Calculations on AlC4Hf2Nb in Pmmm (cell parameters taken from Hf2ZrAlC4) with PBEsol yield a density of states within about 0.2 eV of the Fermi level of 0.146 states/eV per atom.
Calculations on N3YZr2 in P-3m1 with r²SCAN yield a density of states within about 0.2 eV of the Fermi level of 0.261 states/eV per atom, a Drude plasma energy (mean over directions) of 6.133 eV, a Drude plasma energy (in the basal plane) of 6.433 eV, a Drude plasma energy (along c) of 5.485 eV, a resistivity times mean free path, ρλ (mean over directions) of 11.23 10⁻¹⁶ Ω m² and a resistivity times mean free path, ρλ (in the basal plane) of 10.14 10⁻¹⁶ Ω m².
Calculations on Lu2RhZr in P4/mmm with LDA yield a density of states within about 0.2 eV of the Fermi level of 1.065 states/eV per atom and a mean Fermi velocity of 2.801 10⁵ m/s.
With HSE06, we obtain for Y2In in P63/mmc (-1.2% uniaxial strain along [1-100]) a density of states within about 0.2 eV of the Fermi level of 1.054 states/eV per atom, an energy relative to the unstrained cell of 0.605 meV/atom and a uniaxial stress, positive in tension of -0.678 GPa.
Calculations on PdNiAgIn2 in P3m1 (at 12 GPa) with HSE06 yield a density of states within about 0.2 eV of the Fermi level of 0.397 states/eV per atom.
Calculations on Lu3HfPd4 in Cm (+1.6% uniaxial strain along [001], other dimensions held) with r²SCAN+SOC yield a density of states within about 0.2 eV of the Fermi level of 0.558 states/eV per atom.
Calculations on Au2B in P63/mmc (cell parameters taken from Pt2B) with r²SCAN yield a density of states within about 0.2 eV of the Fermi level of 0.296 states/eV per atom, a Drude plasma energy (mean over directions) of 7.587 eV, a Drude plasma energy (in the basal plane) of 6.846 eV, a Drude plasma energy (along c) of 8.883 eV, a resistivity times mean free path, ρλ (mean over directions) of 9.013 10⁻¹⁶ Ω m² and a resistivity times mean free path, ρλ (in the basal plane) of 9.856 10⁻¹⁶ Ω m².
Calculations on AlO3Sr in Pm-3m with HSE06 yield a density of states within about 0.2 eV of the Fermi level of 0.448 states/eV per atom.
Calculations on Rh3Ir in Pm-3m (+3% uniaxial strain along [001]) with LDA+SOC yield a density of states within about 0.2 eV of the Fermi level of 1.294 states/eV per atom and a mean Fermi velocity of 4.685 10⁵ m/s.
With HISS, we obtain for Fe2TaZr in P4/mmm (cell parameters taken from ZrTaRu2) a density of states within about 0.2 eV of the Fermi level of 0.493 states/eV per atom, a spin polarisation near the Fermi level of -23.42 % and a largest spin moment on one atom of 3.011 μB.
With HSE06, we obtain for HfTi2 in P6/mmm a density of states within about 0.2 eV of the Fermi level of 0.502 states/eV per atom and a mean Fermi velocity of 2.272 10⁵ m/s.
With HSE06, we obtain for BrI5K2Mn in I4mm (cell parameters taken from Rb2MnI5Br) a density of states within about 0.2 eV of the Fermi level of 0.151 states/eV per atom, a spin polarisation near the Fermi level of 50.41 % and a largest spin moment on one atom of 3.932 μB.
With LDA, we obtain for MgCeSn in I4/mmm a density of states within about 0.2 eV of the Fermi level of 3.356 states/eV per atom, a spin polarisation near the Fermi level of 75.33 % and a largest spin moment on one atom of 0.696 μB. When MgCeSn (Pnma) is measured, the ordered moment is 1.45 μB (for Ce, 2 K, neutron powder diffraction).
With r²SCAN+rVV10, we obtain for Ag3Pd2 in R-3m a density of states within about 0.2 eV of the Fermi level of 0.405 states/eV per atom.
With LDA, we obtain for IrNbTi2 in P42/mmc a density of states within about 0.2 eV of the Fermi level of 1.110 states/eV per atom.
Calculations on MoPt6Zn in P4/mmm with optB86b-vdW yield a density of states within about 0.2 eV of the Fermi level of 0.688 states/eV per atom.
With PBEsol, we obtain for As3BIn4Sb2 in R3m a density of states within about 0.2 eV of the Fermi level of 0.083 states/eV per atom, a shear modulus (Hill average) of 17.54 GPa, a Young's modulus (Hill average) of 47.36 GPa, an elastic constant C11 of 68.48 GPa, an elastic constant C12 of 46.48 GPa and an elastic constant C13 of 34.24 GPa.
Calculations on Al4YZr in F-43m with SOGGA11 yield a density of states within about 0.2 eV of the Fermi level of 0.392 states/eV per atom.
Calculations on NbF4 in I4/mmm (-1% uniaxial strain along [100]) with r²SCAN+rVV10 yield a density of states within about 0.2 eV of the Fermi level of 0.484 states/eV per atom, an energy relative to the unstrained cell of 1.334 meV/atom and a uniaxial stress, positive in tension of -3.233 GPa.
With r²SCAN+rVV10, we obtain for CaCo2O6 in P-31m a density of states within about 0.2 eV of the Fermi level of 0.547 states/eV per atom, a spin polarisation near the Fermi level of -100 % and a largest spin moment on one atom of 1.086 μB.
With mBEEF, we obtain for AgAuMgY in F-43m a density of states within about 0.2 eV of the Fermi level of 0.559 states/eV per atom and a mean Fermi velocity of 6.592 10⁵ m/s.
Calculations on Cu3Ta in Pm-3m (cell parameters taken from TaCo3) with PBEsol yield a density of states within about 0.2 eV of the Fermi level of 1.359 states/eV per atom and a mean Fermi velocity of 2.534 10⁵ m/s.
With BEEF-vdW, we obtain for BaIr in R-3m a density of states within about 0.2 eV of the Fermi level of 1.481 states/eV per atom, a mean Fermi velocity of 2.461 10⁵ m/s, a Drude plasma energy (mean over directions) of 2.742 eV, a Drude plasma energy (in the basal plane) of 3.177 eV, a resistivity times mean free path, ρλ (mean over directions) of 18.87 10⁻¹⁶ Ω m² and a resistivity times mean free path, ρλ (in the basal plane) of 13.45 10⁻¹⁶ Ω m².
Calculations on In2Mg3Pd4 in P-3m1 (cell parameters taken from Mg3Pd4Al2) with r²SCAN yield a density of states within about 0.2 eV of the Fermi level of 0.316 states/eV per atom.
Calculations on MnTe2 (manganese ditelluride) in P-3m1 with LDA (VWN) yield a density of states within about 0.2 eV of the Fermi level of 0.679 states/eV per atom, a mean Fermi velocity of 3.885 10⁵ m/s, a spin polarisation near the Fermi level of 5.82 % and a largest spin moment on one atom of 3.247 μB. Experiment gives MnTe2 (cubic, Pa-3) an ordered moment of 5 μB (for Mn, 4.2 K).
Calculations on In5N4P in R3m (-0.75% axial strain in the [0001] direction) with rev-vdW-DF2 yield a density of states within about 0.2 eV of the Fermi level of 0.065 states/eV per atom.
With LDA, we obtain for CoPt8 in I4/mmm a density of states within about 0.2 eV of the Fermi level of 1.490 states/eV per atom, a spin polarisation near the Fermi level of -34.56 % and a largest spin moment on one atom of 2.005 μB.
With SOGGA, we obtain for Cu4RhSc in F-43m (cell parameters taken from TiRhCu4) a density of states within about 0.2 eV of the Fermi level of 0.664 states/eV per atom.
Calculations on AuPt in Pmma with PBEsol yield a density of states within about 0.2 eV of the Fermi level of 0.827 states/eV per atom, a mean Fermi velocity of 4.293 10⁵ m/s, a shear modulus (Hill average) of 43.38 GPa, a Young's modulus (Hill average) of 122.1 GPa, a Poisson's ratio (Hill average) of 0.408 and a longitudinal speed of sound in a polycrystal of 3.702 km/s.
With HSE06, we obtain for Pd3Al in I4/mmm a density of states within about 0.2 eV of the Fermi level of 0.293 states/eV per atom and a mean Fermi velocity of 8.448 10⁵ m/s.
Calculations on GeMn2 in P63/mmc (+1% (0001) biaxial strain) with r²SCAN+rVV10 yield a density of states within about 0.2 eV of the Fermi level of 0.521 states/eV per atom, a spin polarisation near the Fermi level of -25.67 %, a largest spin moment on one atom of 3.475 μB, an energy relative to the unstrained cell of 2.594 meV/atom and a mean in-plane stress, positive in tension of 2.756 GPa.
With r²SCAN-L, we obtain for Co3CuMo2 in P-6m2 a density of states within about 0.2 eV of the Fermi level of 0.960 states/eV per atom, a spin polarisation near the Fermi level of -17.94 % and a largest spin moment on one atom of 1.306 μB.